| compound | symmetry | case | functional | remark | result | experiment |
|---|---|---|---|---|---|---|
| intermetallic CoNiAl2 | #123 | -3.6% (110) biaxial strain | LAK | - | calculated energy band gap 0.00 eV | - |
| AlTaO4 (aluminum tantalum oxide) | #115 | external pressure of 4.5 GPa | PBE0@PBE | - | calculated minimum direct energy gap 5.740 eV | - |
| Ag | #229 | - | DFT-PBEsol | - | lattice parameter a 3.223 Å; density 10.70 g/cm³; mean nearest-neighbour (NN) spacing 2.791 Å; min. NN distance for Ag 2.791 Å | Ag (cubic, Fm-3m): density 10.49 g/cm³ |
| In3Al2As2Sb3 | #44 | - | TPSS | doubtful: the gap is so narrow that the bands may be crossed or inverted | calculated minimum direct energy gap 0.111 eV | - |
| WTi2VS8 (tungsten titanium vanadium sulfide) | #35 | +1.2% (001) biaxial strain | DFT (LDA) | - | average volume per atom 18.1 Å3/atom | - |
| AlIn3N4 | P-43m | - | DFT (LDA) | - | n_e − n_o 0.000 | - |
| Zr2WTiSe8 (zirconium tungsten titanium selenide) | - | freestanding sheet | DFT (LDA) | - | work function φ 5.32 eV | - |
| PbWN2Se2 | #99 | - | PBE+D3(BJ) | - | DOS within ~0.2 eV of E_F 0.330 states/eV per atom | - |
| Al2PAs | P-4m2 | - | WC | doubtful | electron band mass 0.32 m0 | - |
| CdTe | P63/mmc | - | DFT-PBE | - | average volume per atom 29.2 Å3/atom | CdTe (F-43m): volume 34.01 Å³/atom (diffraction) |
| TaSbO5 | #6 | - | PW91 | - | ΔH_f -2.11 eV per atom | - |
| Sr2WO5 | Pnma | - | PET-OMat-S (machine-learned potential) | - | average volume per atom 14.4 Å3/atom | - |